First-principles data

compound; space group; case; observed; functional; remark; result
rhombohedral IrCo; R3̄m, rhombohedral; +0.8% uniaxial strain along [11-20]; -; LDA; not the ground state; magnetic moment per atom 0.70 μB/atom
Mg2Cu3O5; R3m; -; -; SevenNet-0 (machine-learned potential); -; "elastic modulus C44 16.88 GPa; polycrystalline Poisson's ratio ν (Hill average) 0.409; polycrystalline longitudinal sound velocity 5.698 km s⁻¹; polycrystalline transverse sound velocity 2.240 km s⁻¹; Debye temperature ΘD from the average sound velocity 331.1 K"
BaAlGaO3Br2; P-62c; -; -; PBE0@PBE; -; theoretical band-gap energy 4.63 eV
CrSO4F; C2/c; -; -; PBE+U; -; max. atomic spin moment ms 2.900 μB
trigonal ordered CdS₀.₅Se₀.₅; P3m1, trigonal; on the lattice of Hg2SSe; -; PBEsol; -; incompressibility 49 GPa
ZnSnO2; P4mm; at 2 GPa; -; GLLB-SC; -; theoretical smallest direct gap 2.764 eV
rhombohedral NbS₂ (niobium disulfide); R3̄m, rhombohedral; -; -; rev-vdW-DF2; -; average volume per atom 19.6 Å³ per atom
monoclinic GeSi₂N₄; Pm, monoclinic; -2.4% biaxial strain in the (100) plane; -; HSE06@PBE; -; theoretical band-gap energy 5.10 eV
GeSe; -; sheet, on the lattice of GeS; -; HSE06@PBE; -; IP 4.42 eV
trigonal SnZrSe₄; P3̄m1, trigonal; on the lattice of SnGeSe4; -; PBE+D3(BJ); -; "average nearest-neighbor distance 2.691 Å; mean distance d_avg of the 6 nearest atoms from the Zr site 2.683 Å"
cubic Ba₂ZrPbO₆; Fm3̄m, cubic; -1% biaxial strain in the (111) plane; -; MACE-MPA-0 (machine-learned potential); -; "strain energy per atom 2.282 meV per atom; average of the two in-plane principal stresses (tension taken as positive) -2.322 GPa"
rhombohedral CdZnSeTe; R3m, rhombohedral; +2.4% biaxial strain in the (10-10) plane; -; LDA; -; average volume per atom 27.7 Å³ per atom
δ-cesium lead triiodide; -; -; -; PBE; -; theoretical band-gap energy 2.45 eV
zinc-blende indium antimonide; F4̄3m, cubic; -2% biaxial strain in the (111) plane; unstrained InSb (zinc blende, F-43m): highest zone-centre phonon 180 cm⁻¹ (Raman spectroscopy); PET-OMat-S (machine-learned potential); without LO-TO splitting; highest Γ-point phonon frequency 168 cm-1
rhombohedral SbWAs₃; R3̄c, rhombohedral; -; -; TPSS; doubtful: it includes the strain energy of another functional's geometry; ΔHf 0.29 eV/atom
hexagonal NbCrAlC; P6₃mc, hexagonal; -; -; PBE; -; average volume per atom 12.9 Å³ per atom
orthorhombic MnCoF₄; Cmmm, orthorhombic; -; -; MS2; -; magnetic moment per atom 0.33 μB/atom
C15 Laves phase BaPd₂; Fd3̄m, cubic; on the lattice of BaRh2; -; PBE; -; "G_Hill 33.47 GPa; VRH-averaged elastic modulus E 90.02 GPa; elastic modulus C11 129.6 GPa; elastic modulus C12 80.11 GPa; elastic modulus C44 40.96 GPa; polycrystalline Poisson's ratio ν (Hill average) 0.345"
NiSBr; Pmmn; -; -; PBE; -; theoretical band-gap energy 0.00 eV
tetragonal AgCu₂Ga; P4/mmm, tetragonal; +3% biaxial strain in the (001) plane, other dimensions held; -; PBEsol; doubtful; strain energy per atom 18.28 meV per atom
hexagonal ordered Si₀.₅Ge₀.₅; P6̄m2, hexagonal; -; -; SCAN; -; average volume per atom 21.3 Å³ per atom
tetragonal TiWO₅; I4mm, tetragonal; -; -; PET-OMAD-S (machine-learned potential); without LO-TO splitting; highest Γ-point phonon frequency 1010 cm-1
cubic LiTl₂InF₆; Fm3̄m, cubic; +1% uniaxial strain along [001]; -; PBE; -; static dielectric constant κ 32.3
trigonal Al₃P₂As; P3m1, trigonal; +1% uniaxial strain along [0001]; -; GFN1-xTB (tight binding); -; average volume per atom 21.6 Å³ per atom
rhombohedral TiMo₂Ni₉; R3m, rhombohedral; +1% uniaxial strain along [0001]; -; LDA; -; theoretical band-gap energy 0.00 eV
orthorhombic Sn₂Si; Imma, orthorhombic; +1% uniaxial strain along [010]; -; r²SCAN; -; "maximum distance from Sn to its first-shell neighbors 2.788 Å; avg. transverse strain εT -0.235 %"
trigonal ordered Ga₀.₈₇₅Al₀.₁₂₅P; P3m1, trigonal; -; -; revPBE; -; average volume per atom 21.6 Å³ per atom
smithsonite (zinc carbonate); -; -; density 4.4 g/cm³ (298 K), a = 4.653, c = 15.025 Å (calcite type (smithsonite), 299 K, X-ray diffraction); PBE; -; "ρ_calc 4.244 g/cm³; average nearest-neighbor distance 1.468 Å; lattice parameter a 4.720 Å; c lattice constant 15.26 Å; mean distance d_avg of the 6 nearest atoms from the Zn site 2.145 Å"
rhombohedral Al₅BN₆; R3, rhombohedral; -; -; TPSS; -; theoretical smallest direct gap 4.499 eV
B3 aluminum antimonide; -; -; smallest direct gap 2.3 eV (300 K); PBE; -; theoretical smallest direct gap 1.310 eV
monoclinic W₃Ta₅; P2/m, monoclinic; +3% shear strain between [001] and [010]; -; PBE; -; "density of electronic states g(E) within roughly 0.2 eV on either side of the Fermi level 0.795 states/eV per atom; strain energy per atom 4.027 meV per atom; shear stress 2.417 GPa"
trigonal ordered Ge₀.₇₅Sn₀.₂₅; P3m1, trigonal; -; -; PET-OMAD-S (machine-learned potential); -; lowest optical-branch frequency at the BZ center (negative for an imaginary mode) 31.17 cm-1